With r²SCAN, we obtain for LaFe2Ge2 in I4/mmm a ρ of 7.18 g/cc, an energy above the lowest-energy combination of other phases of 43 meV/atom, an E_coh of 4.64 eV atom⁻¹ and a D(E_F) of 0.55 per eV per atom.

Calculations on H_i in LiCa6LaTi8O24 in Pm, No. 6 with r2SCAN, against HSE06's band edges yield a formation energy of H_i⁺ at the VBM relative to H2 gas of -2.28 eV.

With r²SCAN, we obtain for CaCoN in P4/mmm a heat of formation of -0.69 eV atom⁻¹.

With r²SCAN, we obtain for a (100)-oriented surface of Ta3NbW2Re4 in I4/mmm, No. 139 a specific surface energy of 3.35 J/m².

Calculations on Ta2NbCo3Si3 in Amm2, No. 38 with r²SCAN yield a highest magnetic moment on any atom of 0.87 Bohr magnetons, a magnetization of 0.00 T, an abs(P(E_F)) of 0.00 % and a FM stabilisation energy against the most favourable competing order of -15 meV per magnetic atom.

Calculations on NiNb7V7AsO32 in P1, No. 1 with r2SCAN+U (remark: the magnetic order is undecided) yield a net magnetic moment μ of 0.15 μB/atom.

Calculations on NiGe2F6 in Pa-3, No. 205 with r2SCANh yield a calculated E_g^dir of 4.89 eV, a ρ of 3.62 g/cc and an energy above the lowest-energy combination of other phases of 42 meV/atom.

With HSEsol, we obtain for zinc-blende cadmium selenide an atomic volume of 28.0 Å³/atom. In the lab, CdSe (P63mc) shows a volume of 28.05 Å³/atom (diffraction).

With r²SCAN, we obtain for a (4-21)-oriented surface of Mo4Cr4Tc4Si23 in P1, No. 1 (without spin polarization) (remark: may be polar) a specific surface energy of 2.06 J/m².

Calculations on Ca7Ge2S6 in R-3m, No. 166 with r2SCAN+rVV10, harmonic yield a r2SCAN-calculated lowest optical vibrational frequency at Γ (minus sign for imaginary modes) of 47 cm^-1, a max. phonon frequency at q = 0 (r2SCAN, without NAC) of 350 cm^-1, a r2SCAN frequency of the softest cell-doubling mode (imaginary shown as negative) of 24 cm^-1, a r2SCAN most negative phonon frequency (0 if no imaginary modes) of 0 cm^-1, a highest r2SCAN phonon frequency of 358 cm^-1 and an average phonon frequency (r2SCAN) of 197 cm^-1.

With HSE, we obtain for Y3TaO7 in C222_1, No. 20 a calculated E_g^dir of 5.43 eV and a calculated band gap with SOC of 5.13 eV.

Calculations on Ga8Ge in Fmmm, No. 69 with r2SCAN+rVV10 yield a ρ of 6.51 g/cc, an energy above the lowest-energy combination of other phases of 123 meV/atom, an E_coh of 3.02 eV atom⁻¹ and a D(E_F) of 0.39 per eV per atom.

Calculations on a (0001)-oriented surface of Rh4Pd3 in R-3m, No. 166 with RPBE yield a ΔE_H (RPBE) of -0.20 eV.

Calculations on NaTlTa2O7 in Imma with r2SCAN+rVV10 yield a ρ of 8.26 g/cc, an energy above the lowest-energy combination of other phases of 0 meV/atom and an E_coh of 6.19 eV atom⁻¹.

Calculations on the (331) surface of Th7ZrN8H8 in F-43m with r²SCAN yield a specific surface energy of 1.22 J/m².

With r2SCAN+rVV10, we obtain for NaMg2GaTe4 in Pc, No. 7 a heat of formation of -0.82 eV atom⁻¹.